Calculations on SnGe3Te4 (R3m, #160) with DFT-PBEsol yield a lowest zone-centre optic mode frequency (negative when imaginary) of 40.85 cm-1.

Calculations on TlAlPAs (R3m, #160) with DFT-PBE yield a lowest zone-centre optic mode frequency (negative when imaginary) of 53.40 cm-1.

With DFT-PBE, we obtain for MgCdZnS3 (P3m1, #156) a lowest zone-centre optic mode frequency (negative when imaginary) of 29.68 cm-1.

With DFT-PBEsol, we obtain for In3GaP4 (Amm2, #38) a lowest zone-centre optic mode frequency (negative when imaginary) of 51.43 cm-1.

Calculations on TaZrSi2 (R-3m, #166) (-1% equibiaxial strain in (0001)) with MACE-MPA-0 (machine-learned potential) yield a lowest zone-centre optic mode frequency (negative when imaginary) of 134.3 cm-1.

Calculations on rutile-type tungsten dioxide with DFT (r2SCAN) yield a lowest zone-centre optic mode frequency (negative when imaginary) of 132.2 cm-1.

With DFT (LDA), we obtain for cubic rubidium lead iodide (Pm-3m, #221) a lowest zone-centre optic mode frequency (negative when imaginary) of -32.97 cm-1.

Calculations on Cu2InAlO4 (P-3m1, #164) with DFT-PBEsol yield a lowest zone-centre optic mode frequency (negative when imaginary) of 45.50 cm-1.

Calculations on LiTaO3 (lithium tantalate) (P21/c, #14) with DFT-PBEsol yield a lowest zone-centre optic mode frequency (negative when imaginary) of 58.78 cm-1.

With MEAM (force field), we obtain for TiAl2 (Cmmm) (+2.4% uniaxial strain along [100]) a lowest zone-centre optic mode frequency (negative when imaginary) of 167.7 cm-1.

With Stillinger-Weber (force field), we obtain for ZnTe (zinc telluride) (F-43m, #216) (+2.4% equibiaxial strain in (001)) a lowest zone-centre optic mode frequency (negative when imaginary) of 271.8 cm-1.

With PET-MAD-S 1.6 (machine-learned potential), we obtain for zinc-blende SiGe (-1.6% equibiaxial strain in (110)) a lowest zone-centre optic mode frequency (negative when imaginary) of 416.3 cm-1.

Calculations on ZnSe (zinc selenide) (P63mc, #186) (using the ZnS cell parameters) with DFT (r2SCAN) yield a lowest zone-centre optic mode frequency (negative when imaginary) of 34.92 cm-1.

With SevenNet-l3i5+D3(BJ) (machine-learned potential), we obtain for Hf2PtNiGe2 (P-4m2, #115) a lowest zone-centre optic mode frequency (negative when imaginary) of 88.46 cm-1.

With MACE-MPA-0+D3(BJ) (machine-learned potential), we obtain for Lu2GaAlO6 (P-6m2, #187) a lowest zone-centre optic mode frequency (negative when imaginary) of 78.98 cm-1.

With PBE+D3(BJ), we obtain for a freestanding sheet of LiInCl4 a lowest zone-centre optic mode frequency (negative when imaginary) of 88.72 cm-1.

Calculations on ZrMoTi2O8 (C222, #21) with SevenNet-l3i5 (machine-learned potential) yield a lowest zone-centre optic mode frequency (negative when imaginary) of -113.0 cm-1.

Calculations on hcp titanium (+2.4% equibiaxial strain in (0001)) with PET-MAD-S 1.6 (machine-learned potential) yield a lowest zone-centre optic mode frequency (negative when imaginary) of 110.8 cm-1.

Calculations on B20 osmium monosilicide with DFT-PBE yield a lowest zone-centre optic mode frequency (negative when imaginary) of 121.7 cm-1.

Calculations on half-Heusler MgAuSn (F-43m) with PET-MAD-S 1.6 (machine-learned potential) yield a lowest zone-centre optic mode frequency (negative when imaginary) of 131.9 cm-1.

Calculations on Al2NP (R3m, #160) (+1% equibiaxial strain in (0001)) with PBE+D3(BJ) yield a lowest zone-centre optic mode frequency (negative when imaginary) of 150.5 cm-1.

Calculations on RhCo (P-6m2, #187) (-2.4% equibiaxial strain in (10-10)) with DFT-PBEsol yield a lowest zone-centre optic mode frequency (negative when imaginary) of 171.9 cm-1.

With DFT-PBEsol, we obtain for ScF3 (scandium fluoride) (P-3m1, #164) (P = 12 GPa) a lowest zone-centre optic mode frequency (negative when imaginary) of 185.9 cm-1, an average electronic part of the relative permittivity of 2.885, a n∞ (orientational average) of 1.699 and a birefringence Δn (ne − no) of 0.035. Experimentally, ScF3 (Pm-3m) at ambient pressure has a refractive index of 1.4 (single crystal, refractometry at 589 nm).

Calculations on Cd3Se2Te (Cmc21, #36) (-1.2% uniaxial strain parallel to [100]) with DFT (r2SCAN) yield a lowest zone-centre optic mode frequency (negative when imaginary) of 31.42 cm-1.

Calculations on Hg2SSe (Cm, #8) with Stillinger-Weber (force field) yield a lowest zone-centre optic mode frequency (negative when imaginary) of 46.15 cm-1.

Calculations on TiAl (titanium aluminide) (P-6m2, #187) (+3% equibiaxial strain in (0001)) with PET-OMat-S (machine-learned potential) yield a lowest zone-centre optic mode frequency (negative when imaginary) of 173.8 cm-1.

With DFT-PBEsol, we obtain for anti-CdCl2-type cesium oxide (+1.2% equibiaxial strain in (0001)) a lowest zone-centre optic mode frequency (negative when imaginary) of 49.45 cm-1, an average electronic part of the relative permittivity of 4.542 and a n∞ (orientational average) of 2.131.

Calculations on Ca3CTe (Pm-3m, #221) (-0.75% uniaxial strain parallel to [001]) with PET-MAD-S 1.6 (machine-learned potential) yield a lowest zone-centre optic mode frequency (negative when imaginary) of 87.30 cm-1.

Calculations on hcp silver with DFT (r2SCAN) yield a lowest zone-centre optic mode frequency (negative when imaginary) of 68.99 cm-1.

With DFT (r2SCAN), we obtain for Ge3Sb4 (Fd-3m, #227) a lowest zone-centre optic mode frequency (negative when imaginary) of -39.01 cm-1.

Calculations on Ta5TiC3Si3 (Cm, #8) with PET-OMAD-S (machine-learned potential) yield a lowest zone-centre optic mode frequency (negative when imaginary) of 81.80 cm-1.

With DFT (LDA), we obtain for a freestanding sheet of TlBr (thallium bromide) a lowest zone-centre optic mode frequency (negative when imaginary) of 21.85 cm-1.